DFT results

Task: estimate the r²SCAN+rVV10 result for Na3PbCl6 [P21/c].
Answer: relative Pb(s) contribution to the VB-edge states 27 %

Task: estimate the r²SCAN+U result for NaAlCrF6 [Pc] (remark: the magnetic order is undecided).
Answer: net spin moment 0.4 Bohr magnetons per atom

Task: estimate the r²SCAN result for NiPt2B2 [P63/mmc].
Answer: net spin moment 0.0 Bohr magnetons per atom

Task: estimate the r²SCAN result for Fe2AlSi2 [Pcca].
Answer: theoretical density 5.30 g/cc, formation energy with respect to competing phases 141 meV/atom, atomisation energy per atom 4.60 eV per atom and D(EF) 0.16 per eV per atom

Q: What does r²SCANh give for MgSiN2 [R-3m]?
A: The calculated Eg (direct) is 6.92 eV, the theoretical density is 4.01 g/cc and the formation energy with respect to competing phases is 288 meV/atom.
In experiments on MgSiN2 (Pna21), the smallest direct gap is 6.35 eV (film, optical transmittance) and the density is 3.12 g/cm³ (X-ray density, X-ray powder diffraction).

Task: estimate the PBE result for MgPd2Al [Fm-3m].
Answer: average volume per atom 15 Å³/atom

Task: estimate the r²SCAN result for LaCuO2 [P4/nmm].
Answer: theoretical density 6.93 g/cc, formation energy with respect to competing phases 353 meV/atom and atomisation energy per atom 5.54 eV per atom

Task: estimate the a test of r²SCAN's magnetic order (no splitting calculated) result for LiLa2MoO6 [P21/c].
Answer: HSE06 mean altermagnetic band splitting 0.000 eV